First-principles data

CsSbO2 (C2/c)
functional: TPSS
theoretical Eg: 2.57 eV

AlAsSiSe (P3m1), uniaxial [11-20] strain of -1%
functional: r2SCAN+D3(BJ)
theoretical Eg: 1.17 eV

NaVOBr3Cl (P1)
functional: DD-PBE0+SOC
theoretical Eg: 1.81 eV

NaNCO (R-3)
functional: DFT (PBEsol)
theoretical Eg: 4.98 eV

beryllium zinc selenide BeZn3Se4 (Pm), (010) in-plane biaxial strain of +0.8%
functional: r2SCAN0
theoretical Eg: 3.83 eV

cadmium mercury beryllium sulfide CdHgBe4S6 (P3m1)
functional: MGGAC
theoretical Eg: 1.30 eV

MgTe (F-43m), +0.8% biaxial strain in the (001) plane
functional: HSE06 hybrid DFT
theoretical Eg: 3.20 eV
experiment: unstrained MgTe (F-43m): band gap 3.5 eV (quoted in the Experimental column of Table 1)

magnesium cadmium telluride MgCdTe2 (P-4m2), (001) in-plane biaxial strain of +2.4%
functional: r2SCANh
theoretical Eg: 2.35 eV

Nb3CuAu2Zn6 intermetallic (Cmmm)
functional: r2SCAN meta-GGA
theoretical Eg: 0.00 eV

BaSr3Co2Pd2N2 (Fmmm), -0.5% biaxial strain in the (010) plane
functional: PBEsol+DMFT
theoretical Eg: 0.00 eV

niobium dioxide (Cm)
functional: r2SCAN+D3(BJ)
theoretical Eg: 0.00 eV
experiment: NbO2 (I41/a): band gap 0.88 eV

TaIrGe (F-43m), +0.8% biaxial strain in the (110) plane
functional: HSE06 hybrid DFT
theoretical Eg: 1.61 eV
experiment: unstrained TaIrGe (cubic half-Heusler (LiAlSi-type), F-43m): band gap 1.64 eV (ceramic, 300 K, UV-vis diffuse reflectance)

hexagonal InFeO3 (P63/mmc), at 12 GPa
functional: HSE12s
remark: not the ground state; doubtful
theoretical Eg: 2.85 eV

hafnium platinum sulfide HfPt4S10 (C2/m), in the unit cell of HfSn4S10
functional: r2SCAN+rVV10+SOC
theoretical Eg: 1.21 eV

Zr2NbIr2 intermetallic (Immm)
functional: r2SCAN meta-GGA
theoretical Eg: 0.00 eV

cubic BAs (F-43m), +2% uniaxial strain along [001]
functional: DSH
theoretical Eg: 1.71 eV
experiment: unstrained BAs (zincblende, F-43m): band gap 1.82 eV

Mg3NSb (Pm-3m)
functional: HSE06 hybrid DFT
theoretical Eg: 1.40 eV
experiment: Mg3NSb (Pm-3m): smallest direct gap 1.3 eV (film, 295 K, optical absorption onset)

TlAlPAs (R3m)
functional: SCAN+rVV10
theoretical Eg: 0.41 eV

Na2AuAs (Cmcm)
functional: HLE17
theoretical Eg: 1.15 eV

magnesium oxide (P63mc), in the unit cell of ZnO
functional: HSE06 hybrid DFT
theoretical Eg: 5.31 eV
experiment: unstrained MgO (Fm-3m): band gap 7.8 eV (direct)

Rb2TiCl4Br2 (I4/mmm), (001) in-plane biaxial strain of +2.4%
functional: HSE06 hybrid DFT
theoretical Eg: 3.07 eV

Ir2CuTa intermetallic (Fm-3m)
functional: r2SCAN meta-GGA
theoretical Eg: 0.00 eV

MgSc2Pd3 intermetallic (P4/mmm), under an applied pressure of 2.5 GPa
functional: HSE06 hybrid DFT
theoretical Eg: 0.00 eV

thallium(III) phosphate (I-4)
functional: B1WC
theoretical Eg: 3.78 eV

Ag7Sn intermetallic (Fm-3m), (111) in-plane biaxial strain of +1.5%
functional: DFT-LDA
theoretical Eg: 0.00 eV

cesium silver zinc selenide CsAgZnSe2 (I-4m2)
functional: DFT (PBEsol)
remark: doubtful: it relaxed to a cell whose proportions differ from the given one's by over 8%
theoretical Eg: 0.70 eV

Na3AsSe4 (I-42m), in the unit cell of Na3SbSe4
functional: r2SCAN meta-GGA
theoretical Eg: 1.72 eV

gallium aluminum nitride GaAl3N4 (Amm2), -1.5% biaxial strain parallel to (001), zero out-of-plane strain
functional: HSE06 hybrid DFT
theoretical Eg: 4.38 eV
experiment: GaAl3N4 (alloy, P63mc): band gap 5.2 eV (film, doped, 295 K, photoluminescence)

MgZnO2 (P-6m2), +1% biaxial strain in the (10-10) plane
functional: DD-RSH-CAM
theoretical Eg: 4.56 eV
experiment: Mg0.5Zn0.5O (alloy): band gap 4.5 eV (film, metastable solid solution)

Sn2HfSiO8 (Cmm2)
functional: HISS
theoretical Eg: 4.97 eV

CoNi3Pd2 intermetallic (P3m1)
functional: r2SCAN meta-GGA
theoretical Eg: 0.00 eV

B1 zinc oxide, +1.5% strain along the [001] axis, no transverse cell relaxation
functional: QSGW
remark: doubtful: the differences between the cells may be largely numerical noise or rounding
theoretical Eg: 3.65 eV
experiment: unstrained ZnO (P63mc): band gap 3.2 eV (bulk)